HSE06@PBE predicts that CsHSO4 (space group P21/c) (-0.8% uniaxial strain along [100]) has a theoretical smallest direct gap of 7.559 eV.

PBE0@PBE predicts that lithium beryllium arsenide (LiBeAs) (space group P4/nmm) has a theoretical smallest direct gap of 2.615 eV.

PET-OMAD-S (machine-learned potential) predicts that C40 TaSi2 (space group P6422) (+1.5% uniaxial strain along [1-100]) has an energy relative to the unstrained cell of 2.986 meV/atom and a uniaxial stress, positive in tension of 4.351 GPa.

PBE+D3(BJ) gives F2PRb5 (space group P4/mmm) a formation energy of -1.4 eV/atom.

DFT-LDA predicts that ordered In0.5Ga0.5Sb (space group P3m1) ((0001)-plane biaxial strain: -2%) has a lowest optical phonon at the zone centre (negative if imaginary) of 30.36 cm⁻¹.

PET-MAD-S 1.6 (machine-learned potential) gives ordered PbS0.5Te0.5 (space group Pmmn) a volume of 31 Å³/atom.

GGA-PBEsol predicts that Na4MgAu (space group I422) (+1.5% biaxial strain in the (110) plane) has a lattice constant a of 7.850 Å, a lattice constant c of 5.477 Å, a density of 3.083 g/cm³, a mean distance to the nearest neighbour of 3.074 Å, a shortest distance from Mg to its first shell of neighbours of 2.738 Å and a longest distance from Mg to its first shell of neighbours of 2.738 Å.

DFT-LDA predicts that A15 GeNb3 (space group Pm-3n) ((110)-plane biaxial strain: -1%) has a density of states within about 0.2 eV of the Fermi level of 1.284 states/eV per atom, an energy relative to the unstrained cell of 3.138 meV/atom and a mean in-plane stress, positive in tension of -3.141 GPa.

GGA-PBE predicts that yttrium manganese aluminum oxide (Y2MnAlO6) (space group R-3) has a density of states within about 0.2 eV of the Fermi level of 0.394 states/eV per atom, a spin polarisation near the Fermi level of 100 % and a largest spin moment on one atom of 3.582 μB.

PBE+D3(BJ) predicts that silver gold sulfide (AgAuS) (space group Cmcm) has a formation energy of 0.0 eV/atom.

GGA-PBEsol gives MoAlGe (space group P3212) (-1.2% biaxial strain in the (0001) plane) a lattice constant a of 4.746 Å, a lattice constant c of 6.699 Å, a density of 7.455 g/cm³, a mean distance to the nearest neighbour of 2.616 Å, a shortest distance from Ge to its first shell of neighbours of 2.612 Å and a longest distance from Ge to its first shell of neighbours of 2.755 Å.

MACE-MPA-0 (machine-learned potential) predicts that hafnium niobium titanium oxide (HfNbTi2O8) (space group Pm) (+1.2% shear deformation between [100] and [010]) has an energy relative to the unstrained cell of -0.271 meV/atom and a shear stress of 0.707 GPa.

r²SCAN gives rock-salt NaF (space group Fm-3m) a melting point of 1303 K. Experiment gives NaF (Fm-3m) a melting point of 993 °C, or 1266 K (rock-salt).

GGA-PBE predicts that ordered Ge0.25Si0.75 (space group Pmn2_1) (remark: doubtful) has an electron effective mass of 0.28 m_e.

PBE+D3(BJ) predicts that ordered In0.75Ga0.25Se0.5S0.5 (space group R3m) ((0001)-plane biaxial strain: +2%) has a volume of 27 Å³/atom.

HSE gives a nanosheet of ordered WS1.5Se0.5 (in the Ti2S3Se lattice) a theoretical band gap of 1.4 eV.

GGA-PBEsol gives titanium silicide (TiSi2) (space group Fm-3m) a density of states within about 0.2 eV of the Fermi level of 1.075 states/eV per atom, a mean Fermi velocity of 3.510 10⁵ m/s, a spin polarisation near the Fermi level of 10.89 % and a largest spin moment on one atom of 0.177 μB.

r²SCAN+rVV10 gives strontium zirconium lanthanum oxide (Sr2ZrLaO6) (space group Fm-3m) a density of states within about 0.2 eV of the Fermi level of 0.684 states/eV per atom.

r²SCAN+rVV10 predicts that alabandite (MnS) (external pressure of 12 GPa) (remark: not the ground state) has a density of states within about 0.2 eV of the Fermi level of 0.341 states/eV per atom, a mean Fermi velocity of 6.014 10⁵ m/s, a spin polarisation near the Fermi level of 24.09 % and a largest spin moment on one atom of 4.297 μB. Experiment gives MnS (α, Fm-3m) at ambient pressure an ordered moment of 5 μB (for Mn, 4.2 K).

HSE06@PBE gives MgZnSe2 (space group Cm) a theoretical band gap of 2.9 eV.

GGA-PBE gives W3MoB8 (space group P3m1) (+2.25% shear strain between [11-20] and [1-100]) a mean distance to the nearest neighbour of 1.933 Å, a shortest distance from W to its first shell of neighbours of 2.216 Å and a longest distance from W to its first shell of neighbours of 2.391 Å.

PBE+D3(BJ) gives tantalum palladium sulfide (Ta2PdS6) (space group C2/m) a formation energy of -1.0 eV/atom.

GGA-PBE gives cubic O3PbZr (space group Pm-3m) a volume of 15 Å³/atom. Experimentally, O3PbZr (Pbam) has a volume of 14.25 Å³/atom (300 K, diffraction).

GGA-PBE gives AgLiP2Se6 (space group C2) (remark: doubtful: it includes the strain energy of another functional's geometry) a formation energy of -0.2 eV/atom.

r²SCAN predicts that Bi2GeTe4 (space group I-4m2) (remark: doubtful: it includes the strain energy of another functional's geometry) has a formation energy of -0.1 eV/atom. Measurements on Bi2GeTe4 (R-3m) find a formation enthalpy of -149.8 kJ/mol (298 K, EMF).

PBE+D3(BJ) predicts that ordered In0.5Ga0.5As0.5Sb0.5 (space group R3m) ((0001) in-plane biaxial strain of +3.6%, no out-of-plane cell relaxation) has a density of states within about 0.2 eV of the Fermi level of 0.113 states/eV per atom, an energy relative to the unstrained cell of 23.69 meV/atom and a mean in-plane stress, positive in tension of 3.401 GPa.

GGA-PBE gives PdZnAl4 (space group I422) (+2.4% biaxial strain in the (100) plane, other dimensions held) a mean distance to the nearest neighbour of 2.662 Å, a shortest distance from Pd to its first shell of neighbours of 2.571 Å and a longest distance from Pd to its first shell of neighbours of 2.717 Å.

PBE0 predicts that tin lead oxide (Sn9Pb3O16) (space group C222) has a theoretical smallest direct gap of 1.790 eV.

PET-OMat-S (machine-learned potential) predicts that GeIrPtSi (space group P4mm) has a lowest optical phonon at the zone centre (negative if imaginary) of 78.11 cm⁻¹.

GGA-PBEsol predicts that hafnium tantalum oxide (HfTa3O8) (space group C2/m) has a volume of 12 Å³/atom.

GGA-PBE gives intermetallic ZrNiSn (space group F-43m) (in the ZrPtSn lattice) a bulk modulus of 65 GPa.

Tersoff (force field) predicts that O2Si (space group Ima2) ((001)-plane biaxial strain: -2.4%) has an energy relative to the unstrained cell of 8.583 meV/atom and a mean in-plane stress, positive in tension of -3.053 GPa.